DFT results

Q: What does PBEsol give for Ba2LaTaO6 in R-3, rhombohedral (biaxially strained by +2.4% in the (10-10) plane)?
A: The volume is 16.1 Å³/atom.

Q: What does MACE-MPA-0 (machine-learned potential) give for AuO in P42/mmc?
A: The volume is 15.3 Å³/atom.

Task: estimate the r2SCAN result for WVSiGe3 in Amm2, orthorhombic.
Answer: volume 14.4 Å³/atom

Q: What does r2SCAN+SOC give for CaPtGe in Imm2 (at 4.5 GPa)?
A: The volume is 18.9 Å³/atom.
Measurements on CaPtGe (Pnma) at ambient pressure find a volume of 19.59 Å³/atom (diffraction).

Q: What does r2SCAN+SOC give for In3Al2AsSb4 in R3m, rhombohedral?
A: The volume is 31.4 Å³/atom.

Task: estimate the r2SCAN result for AsTeF in P63mc.
Answer: volume 22.3 Å³/atom

Task: estimate the PET-OMat-S (machine-learned potential) result for Ni2AuCu in C2/m, monoclinic.
Answer: volume 12.8 Å³/atom

Q: What does r2SCAN give for AgTlGeF6 in P312, trigonal?
A: The volume is 17.8 Å³/atom.

Task: estimate the SCAN result for WMoPt2 in P4/mmm, tetragonal.
Answer: volume 14.7 Å³/atom

Task: estimate the r2SCAN result for Mg2Hg2Se3Te in R3m, rhombohedral (biaxially strained by +1% in the (11-20) plane).
Answer: volume 29.9 Å³/atom

Q: What does r2SCAN+rVV10 give for VPtS3Te in P3m1, trigonal?
A: The volume is 21.0 Å³/atom.

Task: estimate the r2SCAN+SOC result for Y2PtAg in Amm2, orthorhombic.
Answer: volume 23.2 Å³/atom

Q: What does HSE06 give for cristobalite-type boron arsenate in I-4, tetragonal (biaxially strained by -2.4% in the (110) plane)?
A: The volume is 11.3 Å³/atom.
Experiment gives unstrained BAsO4 (I-4) a volume of 11.26 Å³/atom (diffraction).

Q: What does HSE12+SOC give for NiSi2 in Fm-3m?
A: The volume is 12.9 Å³/atom.
Experiment gives it a volume of 13.17 Å³/atom (diffraction).

Q: What does HSE06 give for SrPtPb3 in I4mm, tetragonal (at 5 gigapascals)?
A: The volume is 27.0 Å³/atom.

Q: What does r2SCAN give for GaAl3N3Sb in Cm?
A: The volume is 15.8 Å³/atom.